Calculated properties

When Y$_{3}$AlO$_{6}$ (Cm) is calculated with LDA (remark: doubtful), the hole mass (harmonic mean over directions) is 1.311 m_e.

When Mg2ZrTiO6 (P4/mmm) is calculated with r2SCAN (remark: doubtful), the hole mass (harmonic mean over directions) is 1.609 m_e.

We ran LDA on MgZn7O8 (R3m) (-1% biaxial strain in the (10-10) plane) and found that its hole mass (harmonic mean over directions) is 0.448 m_e.

We ran GFN1-xTB (tight binding) on WS2 (P63/mmc) (+2.4% biaxial strain in the (0001) plane) and found that its hole mass (harmonic mean over directions) is 0.576 m_e, its energy relative to the unstrained cell is 13.95 meV/atom and its mean in-plane stress, positive in tension is 5.250 GPa. Experimentally, WS2 (single layer, P63/mmc) has a hole mass of 0.4 m_e (monolayer, film, 110 K, ARPES).

When Ta$_{2}$O$_{5}$ (ditantalum pentoxide) (Cm) (uniaxial strain ∥ [001]: +3%) is calculated with PBE, the hole mass (harmonic mean over directions) is 2.391 m_e, the energy relative to the unstrained cell is 9.713 meV/atom and the uniaxial stress, positive in tension is 8.031 GPa.

We ran PW91 on a free-standing 2D crystal of PtSe$_{2}$ (platinum(IV) selenide) (in-plane uniaxial ε = -1.2%, ⊥ shortest lattice translation) and found that its hole mass (harmonic mean over directions) is 2.220 m_e.

When LuNaSSe (I4$_{1}$md) (uniaxial strain ∥ [110]: +1.5%) is calculated with PBE+D3, the hole mass (harmonic mean over directions) is 0.421 m_e, the energy relative to the unstrained cell is 1.671 meV/atom and the uniaxial stress, positive in tension is 1.511 GPa.

When Rb$_{2}$GeSe$_{3}$ (C2/m) (uniaxial strain ∥ [001]: -1.6%) is calculated with PBEsol, the hole mass (harmonic mean over directions) is 1.413 m_e, the energy relative to the unstrained cell is 0.792 meV/atom and the uniaxial stress, positive in tension is -0.349 GPa.

We ran PBE+D3 on Cd₄SSeTe₂ (Pm, No. 6) (P = 0.5 GPa) (remark: doubtful) and found that its hole mass (harmonic mean over directions) is 0.136 m_e.

When cubic SrTiO3 (Pm-3m) (+1% uniaxial strain along [110]) is calculated with PW91, the hole mass (harmonic mean over directions) is 1.184 m_e, the energy relative to the unstrained cell is 0.937 meV/atom and the uniaxial stress, positive in tension is 2.651 GPa.

We ran GFN1-xTB (tight binding) on WMo$_{3}$Se$_{8}$ (Pmm2) (biaxially strained by -0.75% in the (010) plane) (remark: doubtful: it relaxed to a cell whose proportions differ from the given one's by over 8%) and found that its hole mass (harmonic mean over directions) is 1.035 m_e, its energy relative to the unstrained cell is 1.245 meV/atom and its mean in-plane stress, positive in tension is -1.318 GPa.

We ran PBE+D3(BJ) on AlB$_{3}$N$_{4}$ (Imm2) (at a pressure of 1 GPa) (remark: doubtful) and found that its hole mass (harmonic mean over directions) is 1.134 m_e.

When Al$_{2}$SbAs (P-4m2) is calculated with PBEsol, the hole mass (harmonic mean over directions) is 0.182 m_e.

When ZrSnHf$_{2}$Si$_{4}$O$_{16}$ (Immm) (biaxially strained by -2.4% in the (001) plane) is calculated with r2SCAN+D3(BJ)-ATM, the hole mass (harmonic mean over directions) is 1.569 m_e, the energy relative to the unstrained cell is 18.80 meV/atom and the mean in-plane stress, positive in tension is -12.67 GPa.

We ran PBE on HfTiO$_{4}$ (hafnium titanate) (P2/c) (remark: doubtful) and found that its hole mass (harmonic mean over directions) is 1.809 m_e.

When ScInGa$_{2}$O$_{6}$ (P3m1) (biaxially strained by +1% in the (0001) plane) is calculated with WC (remark: doubtful), the hole mass (harmonic mean over directions) is 1.734 m_e.